Simulation summary

[r2SCAN+U] cubic perovskite EuH3Li, U: 9: average atomic volume from r2SCAN+U = 10.66 Å³/atom, first-neighbor magnetic coupling constant calculated with r2SCAN+U (positive for FM) = 1.83 meV, r2SCAN+U total exchange interaction of one spin with its neighbors = 10.7 meV, θ_CW (r²SCAN+U) = 53 K [observed: volume = 10.87 Å³/atom (diffraction)]